Calculated properties

[DFT (PBEsol)] Mg2Cd2SSe3 (No. 156): mean electron mass = 0.14 m_e
[r2SCAN meta-GGA] cadmium oxide (No. 156): density = 6.538 g/cm³, mean distance to the nearest neighbour = 2.194 Å, lattice constant a = 3.603 Å, lattice constant c = 14.50 Å, mean distance from the Cd site to its 4 nearest neighbours = 2.196 Å; vs lab value: CdO (rock salt, Fm-3m): density = 8.2386 g/cm³ (300 K, X-ray density)
[DFT (PBEsol)] Ba2HfPtO6 (Fm-3m): static permittivity = 19.7
[SCAN] Mo3RuCN (No. 44), same cell size and shape as TiMo3CN: density of states within about 0.2 eV of the Fermi level = 0.524 states/eV per atom
[DFT (PBEsol)] Ru2Ta2CN3 (No. 25): energy of formation = -0.35 eV/atom
[HSE12s] Al3NiRu2 (No. 123): computed band gap = 0.00 eV
[HSEsol] Nb4N5 (I4/m), +0.75% uniaxial strain along [100]: computed band gap = 0.00 eV
[MEAM (force field)] 2H-aluminum nitride, (10-10) in-plane biaxial strain of -2.4%: volume = 10.3 Å³/atom; vs lab value: unstrained AlN (P63mc): volume = 10.43 Å³/atom (diffraction)
[r2SCAN meta-GGA] PdTeSe (No. 11): density = 7.627 g/cm³, mean distance to the nearest neighbour = 2.601 Å, lattice constant a = 5.115 Å, lattice constant b = 3.921 Å, lattice constant c = 6.806 Å, β of the conventional cell = 93.03 °
[DFT (PBEsol)] K2CsI3 (No. 164) (remark: without LO-TO splitting): top optical phonon = 123 cm-1
[DFT (PBEsol)] Al2Co3Nb (No. 123): volume = 12.0 Å³/atom
[MACE-MPA-0 (machine-learned potential)] Zn4Rh2GeSi (No. 187): volume = 15.2 Å³/atom
[DFT (PBEsol)] IrAgK2H6 (No. 164): bulk modulus = 24 GPa
[DFT (PBEsol)] In2MgGeN4 (No. 121) (remark: doubtful): mean electronic relative permittivity = 6.939, long-wavelength refractive index (mean over directions) = 2.634
[HSE06+D3] hexagonal gallium telluride (No. 194), +2.4% [1-100] uniaxial strain: computed band gap = 0.86 eV; vs lab value: GaTe (P63/mmc): smallest direct gap = 1.45 eV (film, optical transmission)
[MACE-MPA-0 (machine-learned potential)] V6C3N (No. 146): elastic constant C44 = 136.9 GPa, Poisson's ratio (Hill average) = 0.322, longitudinal speed of sound in a polycrystal = 8.772 km/s, transverse speed of sound in a polycrystal = 4.491 km/s, elastic Debye temperature = 692.1 K
[HSE06 hybrid DFT] Cs2TeSOF4 (No. 8) (remark: doubtful: it includes the strain energy of another functional's geometry): energy of formation = -1.90 eV/atom
[GW (G₀W₀@HSE06)] ZnAgRbO2 (No. 107), same cell size and shape as RbKZnO2: computed band gap = 1.82 eV
[BLYP+D3] hexagonal mercuric oxide, +4.5% biaxial strain parallel to (11-20), zero out-of-plane strain (remark: without LO-TO splitting): top optical phonon = 514 cm-1
[DFT (PBEsol)] ordered ZnSe0.5Te0.5 (No. 31) (remark: doubtful): static permittivity = 11.2
[DFT (PBEsol)] Ga2InAg3O6 (No. 12): transverse speed of sound in a polycrystal = 2.431 km/s, elastic Debye temperature = 348.9 K
[MACE-MPA-0+D3(BJ) (machine-learned potential)] carbon dioxide (No. 9): energy of formation = -1.01 eV/atom
[r2SCAN meta-GGA] Sr2Li3NaSe4 (No. 8): lowest optical phonon at the zone centre (negative if imaginary) = 74.08 cm⁻¹, mean electronic relative permittivity = 4.254, long-wavelength refractive index (mean over directions) = 2.062
[SevenNet-l3i5 (machine-learned potential)] In5Al2As4Bi3 (No. 160): bulk modulus = 41 GPa